Computed values

We ran r2SCAN+U on calcium manganate (R3̄, rhombohedral) and found that its bulk modulus K is 150 GPa. Experiment gives CaMnO3 (orthorhombic perovskite, Pnma) a bulk modulus of 171 GPa (powder, angle-dispersive XRD under pressure).
We ran DFT-PBEsol on Ti₃Sb (Pm3̄n, cubic) and found that its bulk modulus K is 130 GPa.
When GeB4O8 (C2) is calculated with DFT (r2SCAN), the bulk modulus K is 131 GPa.
When In4C6Te5 (P3m1) is calculated with r2SCAN+rVV10, the bulk modulus K is 47 GPa.
We ran r2SCAN+U on Mg₃₀CoTiO₃₂ (P4/mmm, tetragonal) and found that its bulk modulus K is 167 GPa.
We ran r2SCAN+rVV10 on CuAu I and found that its bulk modulus K is 168 GPa. Experimentally, CuAu (alloy, Fm-3m) has a bulk modulus of 163 GPa ((C11+2C12)/3 from measured elastic constants).
We ran r2SCAN+rVV10 on Cd4AsP3 (P21) and found that its bulk modulus K is 69 GPa.
When silver antimony telluride (R3m, rhombohedral) is calculated with r2SCAN+rVV10, the bulk modulus K is 48 GPa. Experiment gives AgSbTe2 (rocksalt (B1), disordered Ag/Sb, Fm-3m) a bulk modulus of 45 GPa (powder, 300 K, high-pressure X-ray diffraction).
When AgScP₂S₆ (P3̄1c, trigonal) is calculated with r2SCAN+rVV10, the bulk modulus K is 31 GPa.
We ran DFT-PBEsol on Mg₅Sn₃(CN₂)₂N₆ (R3̄m, rhombohedral) and found that its bulk modulus K is 147 GPa.
We ran DFT (r2SCAN) on Bi6MoO12 (R-3) and found that its bulk modulus K is 69 GPa.
We ran DFT (r2SCAN) on Lu₂Sc₂SiBiTe₂ (C2/m, monoclinic) and found that its bulk modulus K is 65 GPa.
We ran DFT (r2SCAN) on K2TaSbO6 (Fm-3m) and found that its bulk modulus K is 193 GPa.
We ran DFT (r2SCAN) on strontium metatantalate (P4/mmm, tetragonal) and found that its bulk modulus K is 217 GPa.
When Zr₇Ti₂O₉ (P6̄2m, hexagonal) is calculated with r2SCAN+U, the bulk modulus K is 216 GPa.
When Sb₄TeSe₅ (P2₁, monoclinic) is calculated with r2SCAN+rVV10, the bulk modulus K is 19 GPa.
We ran DFT (r2SCAN) on RbCo₅S₈ (C2/m, monoclinic) and found that its bulk modulus K is 85 GPa.
When Cu₂GaBS₄ (I4̄, tetragonal) is calculated with DFT (r2SCAN), the bulk modulus K is 101 GPa.
We ran DFT (r2SCAN) on ZrNb₃ (Fm3̄m, cubic) and found that its bulk modulus K is 147 GPa.
We ran DFT (r2SCAN) on tantalum oxynitride (Pbca, orthorhombic) and found that its bulk modulus K is 247 GPa.
When erbium orthoborate (R3̄c, rhombohedral) is calculated with DFT (r2SCAN), the bulk modulus K is 159 GPa.
We ran r2SCAN+rVV10 on rutile SnO2 (P42/mnm) and found that its bulk modulus K is 213 GPa. In experiments on it, the bulk modulus is 212.3 GPa (adiabatic).
We ran DFT (r2SCAN) on Ir3Si2 (R-3c) and found that its bulk modulus K is 235 GPa.
We ran DFT (r2SCAN) on CsTi₄Ge₄Te₄ (Cmmm, orthorhombic) and found that its bulk modulus K is 41 GPa.